When tetragonal Na-Li-Ir-Ga compound NaLiIr2Ga4 [P4/mmm, No. 123] is calculated with GGA-PBE, the density is 9.60 g/cm³, the energy above competing phases is 93 meV/atom, the cohesive energy is 3.80 eV/atom and the states at Fermi level is 0.45 per eV per atom.
We ran r2SCAN+rVV10 on orthorhombic rubidium potassium gold arsenide RbKAuAs [Pbcm, No. 57] and found that its formation energy is -0.59 eV/atom.
We ran r2SCAN meta-GGA on TlInS2 [I-4m2] and found that its formation energy is -0.67 eV/atom.
We ran r2SCAN meta-GGA on tetragonal potassium sodium indium telluride KNaIn2Te4 [I422, No. 97] and found that its magnetic moment is 0.00 μB/atom.
We ran r2SCAN meta-GGA on cubic magnesium cobalt hydride Mg2CoH6 [Fm-3m, No. 225] and found that its magnetic moment is 0.07 μB/atom.
We ran r2SCAN+rVV10 on tetragonal rubidium palladium uranium oxide Rb2PdUO5 [P4/mmm, No. 123] and found that its formation energy is -2.32 eV/atom.
When rhombohedral lithium magnesium manganese fluoride Li2MgMnF6 [R3, No. 146] is calculated with GGA-PBE, the formation energy is -2.92 eV/atom.
We ran r2SCAN+rVV10 on tetragonal niobium vanadium oxide NbVO4 [I4_1, No. 80] and found that its magnetic moment is 0.33 μB/atom.
When hexagonal protactinium nickel silicide PaNiSi [P6_3/mmc, No. 194] is calculated with r2SCAN meta-GGA, the density is 9.95 g/cm³, the cohesive energy is 5.94 eV/atom and the states at Fermi level is 0.925 per eV per atom.
We ran GGA-PBE on trigonal platinum boride Pt2B [P-3m1, No. 164] and found that its magnetic moment is 0.00 μB/atom.
As measured, SnSe (Pnma) has a formation enthalpy of -91 kJ/mol (298 K, thermochemical tables). We ran GGA-PBE on rock-salt stannous selenide [Fm-3m, No. 225] and found that its formation energy is -0.43 eV/atom.
We ran GGA-PBE on tetragonal lanthanum aluminum silicide LaAlSi [I4_1md, No. 109] and found that its formation energy is -0.68 eV/atom.
We ran HSE06 hybrid DFT on cubic SrSeO3 (strontium selenite) [P2_13, No. 198] and found that its computed least direct gap is 6.14 eV.
When orthorhombic K2SnS3 (potassium trithiostannate) [Cmc2_1, No. 36] is calculated with r2SCAN meta-GGA, the density is 2.39 g/cm³ and the cohesive energy is 3.37 eV/atom.
We ran r2SCAN+D4 on triclinic Cl6 O1 Se1 Si1 [P-1, No. 2] and found that its density is 2.25 g/cm³.
When tavorite-type Fe(SO4)(OH) [C2/c] is calculated with r2SCAN+U+rVV10, the volume is 10.8 Å³/atom.